compound	symmetry	method	result	lab value
calcium cerium yttrium nitride (CaCeY2N4)	P2/m, no. 10	r²SCAN + SOC	spin splitting of the valence band 0.00 meV; k-linear spin-splitting coefficient of the valence band 0.00 eV Å; conduction-band spin splitting 0.00 meV; spin-splitting strength α in the conduction band 0.00 eV Å	-
cesium gadolinium chloride (CsGdCl4)	P-1, no. 2	r²SCAN+rVV10	ΔE to next VB (same spin) 0.00 eV	-
YbAuSn	Imm2	DFT-r2SCAN	cell volume per atom 23 Å³ per atom	volume 23.23 Å³/atom (diffraction)
terbium bismuth bromide (TbBiBr6)	C2, no. 5	r²SCAN+rVV10	cell volume per atom 35 Å³ per atom	-
Ba2AlGe3	Pmm2	DFT-r2SCAN	Ba 5d PDOS at EF (states/eV/Ba atom) 0.51; Al 3p PDOS at EF (states/eV/Al atom) 0.31; Ge 4s PDOS at EF (states/eV/Ge atom) 0.10; Ge 4p PDOS at EF (states/eV/Ge atom) 0.29	-
manganese palladium rhodium sulfide (MnPdRhS4)	Imma, no. 74	DFT-r2SCAN	closest Pd–S contact distance 2.33 Å; closest Mn–S contact distance 2.37 Å; closest Rh–S contact distance 2.37 Å	-
SrPd3Au9 intermetallic	C2/m, no. 12	DFT-r2SCAN	ρλ along the worst axis 19.7 ×10⁻¹⁶ Ω m²	-
Sc2Ni4Al3	Cmce	DFT-r2SCAN	DOS at the Fermi level 0.55 per eV per atom	-
Ba2Zn(BO3)2	C2/m, no. 12	DFT-r2SCAN	modulus of the zinc nuclear quadrupole coupling e²Qq/h 21.3 MHz; Zn NQR frequency ν_NQR (highest line) 6.38 MHz; principal component of the electric field gradient at the boron site 2.62 ×10²¹ V/m²; asymmetry parameter η of the B EFG tensor 0.06; modulus of the boron nuclear quadrupole coupling e²Qq/h 2.57 MHz; B NQR frequency ν_NQR (highest line) 1.29 MHz	-
Rb3AuHCl	P21/m, no. 11	r²SCAN+rVV10 shifted to the HSE06 gap	long-wavelength index of refraction 1.79; high-frequency dielectric constant 3.20; refractive index at 589 nm 1.87; static electronic birefringence 0.037; Δn(589 nm) 0.058; reciprocal dispersive power 12	-
Ti2RuIr	P4/mmm	DFT-r2SCAN	reflectivity for light of wavelength 450 nm 58 %; reflectivity for light of wavelength 550 nm 53 %; reflectivity for light of wavelength 633 nm 52 %; reflectivity for light of wavelength 650 nm 51 %	-
MnCo2Ru intermetallic	P4/mmm, no. 123	DFT-r2SCAN	modulus of the cobalt nuclear quadrupole coupling e²Qq/h 12.3 MHz; Co NQR frequency ν_NQR (highest line) 2.48 MHz; principal component of the electric field gradient at the ruthenium site -3.60 ×10²¹ V/m²; asymmetry parameter η of the Ru EFG tensor 0.00; modulus of the ruthenium nuclear quadrupole coupling e²Qq/h 40.0 MHz; Ru NQR frequency ν_NQR (highest line) 12.0 MHz	-